Calculated properties

2H-tungsten disulphide, atomically thin sheet, thickness of 2 layers; PBEsol; calculated band gap: 1.41 eV [experimental value: WS2 (2H, P63/mmc): optical gap = 1.99 eV (monolayer, film, photoluminescence)]
Cs3RbF4 (space group Pm-3m); r2SCAN; mean electronic relative permittivity: 2.219; long-wavelength refractive index (mean over directions): 1.490; birefringence (extraordinary less ordinary index): 0.000
Mo2S3Se (space group P21/m), Br substituting for Se, 1 in 4; r2SCAN+D3(BJ); lattice constant a: 5.551 Å; lattice constant b: 3.205 Å; lattice constant c: 12.57 Å; mean distance from the doped site to its 3 nearest neighbours: 2.652 Å; change in volume per atom: 0.450 %
monoclinic CoGe (space group C2/m), (100) surface, 11.4 Å film; SevenNet-l3i5 (machine-learned potential); surface energy: 1.61 J/m²
monoclinic titanium tin selenide TiSnSe4 (space group C2/m, #12), atomically thin sheet, thickness of 3 layers; r2SCAN+rVV10; density of states within about 0.2 eV of the Fermi level: 0.214 states/eV per atom
trigonal vanadium diselenide (space group P-3m1, #164), atomically thin sheet, thickness of 4 layers; r2SCAN (remark: not the ground state; doubtful); work function: 5.07 eV [experimental value: VSe2 (P-3m1): work function = 5 eV (film, 1 layer, 300 K, synchrotron photoemission)]
tetragonal zirconium orthosilicate (space group I4_1/amd, #141), (1 1 0) facet, 7.0 Å thick; LDA; surface energy: 1.52 J/m²
trigonal In9Al2GaTe3Se9 (space group P31m, #157); PET-OMAD-S+D3(BJ) (machine-learned potential); energy of formation: -0.38 eV per atom
delta-MoN (space group P63mc), In substituting for Mo (site 1 of 2), 1 in 16; r2SCAN (remark: doubtful: the cells may differ in a second way, such as a distortion that only some of them made, so their differences needn't come from the stated change); density of states within about 0.4 eV of the Fermi level: 0.358 states/eV per atom
CsCl-type BeNi, (1 1 0) facet, 9.1 Å thick; LDA (remark: doubtful: it includes the strain energy of another functional's geometry); surface energy: 2.73 J/m²
monoclinic Fe9CoPt2 intermetallic (space group P2/m, #10); PBEsol; lattice constant a: 5.020 Å; lattice constant b: 4.021 Å; lattice constant c: 7.176 Å; β of the conventional cell: 92.41 °
monoclinic ICl3F12 (space group Cm, #8); rev-vdW-DF2; energy of mixing from IF3 and ClF3 in the Cmc21 structure: 6.895 meV/atom; hole mass (harmonic mean over directions): 3.345 m_e